Calculated properties

* CeTe₃ (Cmcm): revPBE+D3 (remark: in its own antiferromagnetic order) net magnetic moment 0.00 μB per atom
* MgO: BLYP isotropic shear modulus 113 GPa, isotropic Young's modulus 269 GPa, isotropic Poisson's ratio 0.192, elastic constant C11 251 GPa, elastic constant C12 93.3 GPa, elastic constant C13 93.3 GPa [experiment: shear modulus = 128 GPa, Young's modulus = 310 GPa (ceramic, 298 K), Poisson's ratio = 0.18 (cubic), C11 = 293 GPa (cubic, single crystal, 298 K), C12 = 95.36 GPa (single crystal, 298 K)]
* SnP₂S₆ (R3): OFR2 volume 23.1 Å³ per atom
* marcasite RuP₂, geometry optimized with r2SCAN: G0W0@r2SCAN calculated band gap 1.03 eV [experiment: optical gap = 1.0 eV (298 K, approximate, sintered sample, diffuse reflectance)]
* Ba4Cu3Ge20 (Pm-3n): MS2 lattice constant a 10.596 Å [experiment: a = 10.676 Å (diffraction)]
* NaCeP₂Se₆ (P2₁/c): r2SCAN+D3 formation energy -0.93 eV per atom
* full-Heusler Co₂VGa: PBE0 volume 12.0 Å³ per atom [experiment: volume = 12.08 Å³/atom (diffraction)]
* MnAl₂O₄ spinel (Fd3̄m): PBE+U elastic constant C33 244 GPa, elastic constant C44 107 GPa, elastic constant C66 107 GPa [experiment: C44 = 124.9 GPa (single crystal, Brillouin scattering)]
* rhombohedral V₂O₃: optB86b-vdW volume 9.7 Å³ per atom [experiment: volume = 9.88 Å³/atom (diffraction)]
* HoIr (Pm3̄m): HSE06+D3 formation energy -1.01 eV per atom [experiment: formation enthalpy = -161 kJ/mol (298 K, high temperature calorimetry)]
* EuGa₂Se₄ (Fddd): optB86b-vdW net magnetic moment 0.00 μB per atom
* cubic CrN: r2SCANh TO phonon at Γ 397 cm⁻¹
* Cs₂AgF₄ (Cmce): r²SCAN volume 21.3 Å³ per atom [experiment: Cs2AgF4 (I4/mmm): volume = 21.27 Å³/atom (diffraction)]
* spinel MnFe₂O₄: r2SCAN+rVV10 bulk modulus 175 GPa [experiment: bulk modulus = 185 GPa (spinel)]
* rutile CrO₂: optB88-vdW longitudinal speed of sound 9.01 km/s, transverse speed of sound 4.86 km/s, Debye temperature 747 K
* perovskite KNiF₃: rev-vdW-DF2 formation energy -2.31 eV per atom